Computed values

Ti2FeCo3GaGe (Cmme) by r2SCAN => calculated band gap Eg 0.00 eV
CsZn2AlTe4 (Ima2) by HSEsol => calculated band gap Eg 2.91 eV
Mg16AuZr7O32 (P-1) by r2SCAN => calculated band gap Eg 1.05 eV
Nd11As11Se10 (C2/m) by r²SCAN+rVV10 (remark: 4f levels left out) => calculated band gap Eg 0.00 eV
beta-SnSe (Cmcm) by QSGW => calculated band gap Eg 0.80 eV; vs experiment: SnSe (Pnma): band gap 0.9 eV (approximate)
PdHf8Ti15O48 (Cm) by G0W0 with spin-orbit coupling => calculated band gap Eg 3.51 eV
NaSr4SiS4 (Pban) by HSE06 => calculated band gap Eg 1.53 eV
ThAl4C4 (P-3m1) by HSE06 => calculated band gap Eg 0.33 eV
CsZnSi3As5 (P222_1) by HSE06+D3 => calculated band gap Eg 0.00 eV
omeiite (OsAs2) (Pnnm) by r²SCANh => calculated band gap Eg 1.28 eV; vs experiment: optical gap 0.9 eV (298 K, diffuse reflectance)
Ca2ZrO3 (P6_3/mmc) by r2SCAN => calculated band gap Eg 0.68 eV
MoSeS (P-3m1) by HSE06 => calculated band gap Eg 1.29 eV; vs experiment: MoSeS (P3m1): band gap 1.96 eV (film, 1 layer, 13 K, scanning tunnelling spectroscopy)
RbScTe2 (R-3m) by HSE06 => calculated band gap Eg 1.60 eV
Cs3Li2CuSeS2 (Pmmn) by DD-RSH-CAM with spin-orbit coupling => calculated band gap Eg 3.50 eV
K3NbTeS3 (Pnma) by HSE06 => calculated band gap Eg 2.90 eV
(NH4)8MnO4(IO4)7 (P-4) by HSE06+D3 => calculated band gap Eg 3.93 eV